With rigid-ion Morse (force field), we obtain for MgZn5O6 (Cm) (-3% uniaxial strain along [100]) a cell volume per atom of 11.6 Å3/atom.
With PET-MAD-S 1.6 (machine-learned potential), we obtain for ordered Sn<sub>0.125</sub>Ge<sub>0.125</sub>Si<sub>0.75</sub> (R3m) a cell volume per atom of 22.1 Å3/atom.
Calculations on WN<sub>2</sub> (tungsten dinitride) (P6<sub>3</sub>/mmc) with PW91 yield a cell volume per atom of 9.6 Å3/atom. Measurements on WN2 (R-3m) find a volume of 13.18 Å³/atom (diffraction).
Calculations on SnO2 (C2221) with DFT-PBEsol yield a cell volume per atom of 22.6 Å3/atom. When SnO2 (P42/mnm) is measured, the volume is 11.92 Å³/atom (diffraction).
With DFT-PBE, we obtain for hexagonal cadmium telluride a cell volume per atom of 36.3 Å3/atom. Measurements on CdTe (F-43m) find a volume of 34.01 Å³/atom (diffraction).
With DFT-PBE, we obtain for Co5Pd3 (P-6m2) a cell volume per atom of 12.7 Å3/atom.
With PBE+U, we obtain for indium copper scandium oxide (InCuSc<sub>2</sub>O<sub>4</sub>) (P-6m2) a cell volume per atom of 13.9 Å3/atom.
Calculations on AlCo3 (P-6m2) (at 20 GPa) with PET-OMat-S (machine-learned potential) yield a cell volume per atom of 10.3 Å3/atom.
With MACE-MPA-0 (machine-learned potential), we obtain for magnesium cadmium zinc sulfide (Mg<sub>2</sub>CdZn<sub>2</sub>S<sub>5</sub>) (Imm2) a cell volume per atom of 22.5 Å3/atom.
Calculations on intermetallic KBi<sub>2</sub> (Fd-3m) with DFT-PBEsol yield a cell volume per atom of 36.1 Å3/atom.
Calculations on Ge1 Si2 (C2/m) (uniaxial [100] strain of -3%) with SevenNet-l3i5 (machine-learned potential) yield a cell volume per atom of 21.1 Å3/atom.
Calculations on BaLaCuBO5 (P4bm) with PET-OMat-S (machine-learned potential) yield a cell volume per atom of 13.4 Å3/atom. Experiment gives it a volume of 12.96 Å³/atom (diffraction).
Calculations on ordered Ge<sub>0.25</sub>Si<sub>0.75</sub> (P-4m2) with GFN1-xTB (tight binding) yield a cell volume per atom of 22.6 Å3/atom.
With DFT (r2SCAN), we obtain for intermetallic MoRh<sub>9</sub> (P-6m2) a cell volume per atom of 13.9 Å3/atom.
With DFT (LDA), we obtain for B2 YRh a cell volume per atom of 18.8 Å3/atom. Measurements on YRh (Pm-3m) find a volume of 19.77 Å³/atom (diffraction).
Calculations on tantalum tungsten vanadium carbide (Ta<sub>2</sub>W<sub>3</sub>VC<sub>6</sub>) (Cm) (biaxially strained by -2% in the (010) plane) with DFT-PBEsol yield a cell volume per atom of 10.1 Å3/atom.
Calculations on ordered AlP<sub>0.5</sub>As<sub>0.5</sub> (R3m) (biaxially strained by -1.2% in the (11-20) plane) with PBE+D3(BJ) yield a cell volume per atom of 21.2 Å3/atom.
Calculations on platinum palladium nickel silicide (PtPd<sub>2</sub>NiSi<sub>4</sub>) (Pm) (uniaxial [100] strain of +2%) with MACE-MPA-0 (machine-learned potential) yield a cell volume per atom of 14.3 Å3/atom.
With PET-OMAD-S (machine-learned potential), we obtain for intermetallic Na<sub>2</sub>HgSn (F-43m) a cell volume per atom of 23.4 Å3/atom.
With PBE+U, we obtain for strontium hafnium zirconium oxide (Sr<sub>2</sub>HfZrO<sub>6</sub>) (I4/m) a cell volume per atom of 14.1 Å3/atom.
With MACE-MPA-0 (machine-learned potential), we obtain for CuInSe2 (Pmm2) a cell volume per atom of 25.4 Å3/atom. Experiment gives CuInSe2 (I-42d) a volume of 24.26 Å³/atom (diffraction).
With MACE-MPA-0+D3(BJ) (machine-learned potential), we obtain for ordered In<sub>0.5</sub>Ga<sub>0.5</sub>Te (P-6m2) a cell volume per atom of 31.6 Å3/atom.
With MACE-MPA-0 (machine-learned potential), we obtain for CSi2 (P-3m1) (-0.75% uniaxial strain along [11-20]) a cell volume per atom of 12.6 Å3/atom.
With DFT (r2SCAN), we obtain for yttrium aluminum nitride (Y<sub>2</sub>Al<sub>3</sub>N<sub>5</sub>) (I4/mmm) a cell volume per atom of 11.3 Å3/atom.